Calculated properties

crystal	space group	case	observed	functional	result
orthorhombic AuMo	Cmme	-	-	GGA-PBEsol	lowest optical phonon at the zone centre (negative if imaginary) -43.35 cm⁻¹
orthorhombic AgLiS	Cmme	-	-	GGA-PBEsol	static dielectric constant 8.8
L12 zirconium trialuminide	-	P = 12 GPa	ZrAl3 (I4/mmm) at ambient pressure: volume 17.28 Å³/atom (diffraction)	r2SCAN meta-GGA	volume 15.6 Å³/atom
LaY4	I4/m	-	-	r2SCAN meta-GGA	volume 34.1 Å³/atom
orthorhombic TlAgSSe	I2₁2₁2₁	-	-	HSE06 hybrid DFT	formation energy -0.25 eV/atom
orthorhombic Ag₂O₃ (silver(III) oxide)	Fdd2	-	-	HSE06 hybrid DFT	longest distance from Ag to its first shell of neighbours 2.042 Å
Be2CuGaTe4	I-42m	-	-	DFT-LDA	bulk modulus 63 GPa
rhombohedral RuPdF₆	R-3	(0001)-plane biaxial strain: -0.5%	-	r2SCAN meta-GGA	lattice constant a 5.005 Å; lattice constant c 14.25 Å; density 5.180 g/cm³; mean distance to the nearest neighbour 1.954 Å; shortest distance from Pd to its first shell of neighbours 2.156 Å; longest distance from Pd to its first shell of neighbours 2.156 Å